First-principles data

Q: What does GGA-PBEsol give for the (001) surface of SrMgO2 (space group Pnma) (5.4 Å film)?
A: The ionization potential is 5.52 eV.

Q: What does r2SCAN meta-GGA give for a (010)-oriented PbZnS<sub>2</sub> surface (space group Cm, #8) (thickness t = 3.7 Å)?
A: The ionization potential is 5.73 eV.

Q: What does HSE06 hybrid DFT give for a sheet of GeSb2Te4 (space group R3m) (2 layers) (remark: doubtful)?
A: The ionization potential is 4.22 eV.

Q: What does HSE06@PBE give for a (100)-oriented Ga<sub>2</sub>AlP<sub>3</sub> surface (space group I-4m2, #119) (thickness t = 5.8 Å)?
A: The ionization potential is 5.96 eV.

Q: What does DFT-LDA give for a sheet of HfSe2?
A: The ionization potential is 5.79 eV.

Task: estimate the HSE06@PBE result for a (010)-oriented cotunnite-type PbF<sub>2</sub> surface (thickness t = 5.8 Å).
Answer: ionization potential 7.12 eV

Task: estimate the GGA-PBE result for the (010) surface of AgAlSSe (space group Cc) (12.5 Å film).
Answer: ionization potential 5.77 eV

Task: estimate the GGA-PBE result for a slab cut parallel to the (100) plane of HfO<sub>2</sub> (~10 Å thick, outermost O replaced by Se).
Answer: ionization potential 5.67 eV

Task: estimate the PBEsol+D3(BJ) result for a sheet of rhombohedral Bi2Se3 (space group R-3m) (1 layer).
Answer: ionization potential 5.92 eV

Task: estimate the HSE06@PBE result for a nanosheet of WMoSSe<sub>3</sub> (space group Pmn2<sub>1</sub>, #31) (4-layer-thick film) (remark: doubtful).
Answer: ionization potential 4.37 eV

Task: estimate the GGA-PBE result for the (010) surface of M'-YTaO4 (space group P2/c) (5.4 Å film).
Answer: ionization potential 7.46 eV

Q: What does HSE06@PBE give for a (110)-oriented zincblende AlP surface (space group F-43m, #216) (thickness t = 15.5 Å)?
A: The ionization potential is 6.20 eV.

Q: What does RPBE+D3 give for a nanosheet of Janus SnSSe (space group P3m1, #156) (2-layer-thick film) (remark: doubtful)?
A: The ionization potential is 5.76 eV.

Q: What does GGA-PBE give for the (010) surface of orthorhombic MgSiN2 (space group Pna21) (9.7 Å film)?
A: The ionization potential is 5.48 eV.

Task: estimate the DFT-LDA result for a nanosheet of ReAg<sub>2</sub>Cl<sub>6</sub> (space group R-3, #148) (1-layer).
Answer: ionization potential 6.33 eV

Q: What does DFT-LDA give for the (111) surface of cubic Ag2O (space group Pn-3m) (11.1 Å film)?
A: The ionization potential is 5.55 eV.

Q: What does GGA-PBEsol give for a (11-20)-oriented In<sub>3</sub>NPSb surface (space group P3m1, #156) (thickness t = 8.1 Å)?
A: The ionization potential is 4.62 eV.

Task: estimate the PBE+D3(BJ) result for a nanosheet of In<sub>2</sub>SeS (space group R3m, #160) (1-layer) (remark: doubtful).
Answer: ionization potential 6.28 eV

Q: What does GGA-PBE give for a nanosheet of W<sub>2</sub>MoS<sub>6</sub>?
A: The ionization potential is 5.78 eV.

Task: estimate the HSE06@PBE result for the (111) surface of Mg3P2 (space group Pn-3m) (10.4 Å film).
Answer: ionization potential 4.62 eV

Q: What does HSE06 hybrid DFT give for a nanosheet of Bi<sub>3</sub>Sb<sub>3</sub>Se<sub>5</sub>S<sub>4</sub>?
A: The ionization potential is 6.09 eV.

Task: estimate the GGA-PBEsol result for the (11-20) surface of B2AsSb (space group R3m) (7.1 Å film).
Answer: ionization potential 4.99 eV

Q: What does r2SCAN meta-GGA give for a sheet of Al4Te2SeS (remark: doubtful)?
A: The ionization potential is 5.22 eV.

Q: What does HSE06@PBE give for a nanosheet of WSeTe (space group P-3m1, #164) (2-layer-thick film)?
A: The ionization potential is 4.32 eV.

Task: estimate the HSE06 hybrid DFT result for a (11-20)-oriented CdHgSSe surface (space group R3m, #160) (thickness t = 8.4 Å).
Answer: ionization potential 6.12 eV

Task: estimate the vdW-DF2 result for a (100)-oriented BaZnPF surface (space group P4/nmm, #129) (thickness t = 4.2 Å).
Answer: ionization potential 4.04 eV

Task: estimate the HSEsol result for a two-dimensional (2D) nanosheet of rhombohedral BiGeSbTe4 (space group R3m, no. 160) (2 ML) (remark: doubtful).
Answer: ionization potential 5.11 eV

Task: estimate the GGA-PBE result for the (0001) surface plane of hexagonal Mo3RbTe3 (space group P63/m, no. 176) (slab thickness = 9.1 Å).
Answer: ionization potential 4.26 eV

Experiment gives GeS (orthorhombic (GeS-type, Pnma)) an ionisation energy of 5.7 eV (photoemission).
Task: estimate the DFT-LDA result for a nanosheet of orthorhombic GeS (2-layer-thick film).
Answer: ionization potential 4.83 eV

Q: What does HSE06@PBE give for a nanosheet of HfSn<sub>3</sub>Se<sub>3</sub>S<sub>5</sub>?
A: The ionization potential is 6.69 eV.

Task: estimate the HSE06@PBE result for a sheet of SnHfO3 (space group R-3) (2 layers).
Answer: ionization potential 5.56 eV

Q: What does HSE06@PBE give for a (100)-oriented Sr<sub>2</sub>CN<sub>2</sub>Cl<sub>2</sub> surface (space group C2/m, #12) (thickness t = 14.3 Å)?
A: The ionization potential is 5.42 eV.